Calculated properties

ordered W0.5Mo0.5S2 (P-6m2, No. 187), +1.5% biaxial strain in the (0001) plane, other dimensions held
functional: DFT-LDA
calculated minimum vertical band gap: 1.389 eV
lab value: unstrained W0.5Mo0.5S2 (alloy, 2H, P63/mmc): smallest direct gap 1.94 eV (80 K, reflectance spectroscopy)

Lu2Fe3Si5 (Ibam, No. 72)
functional: PET-OMat-S (machine-learned potential)
average volume per atom: 14.3 Å3/atom

Nb2Mo2Se5S (Pm, No. 6)
functional: r2SCAN+rVV10
density of electronic states g(E) within roughly 0.2 eV on either side of the Fermi level: 0.393 states/eV per atom

ordered MoSe1.5Te0.5 (Imm2, No. 44), +1.5% biaxial strain in the (010) plane
functional: rev-vdW-DF2
electron effective mass: 0.71 m_e

YAlSe3 (P63/mmc)
functional: PW91
calculated minimum vertical band gap: 0.150 eV

ZrMo3N4 (P-3m1, No. 164)
functional: r2SCAN+D3(BJ)-ATM
remark: doubtful: it includes the strain energy of another functional's geometry
formation energy: -0.75 eV per atom

NaLiCu2Se2 (Immm, No. 71)
functional: HSEsol
calculated band gap: 1.85 eV

ordered PtS0.5Se1.5 (Cm, No. 8)
functional: rev-vdW-DF2
formation energy: -0.40 eV per atom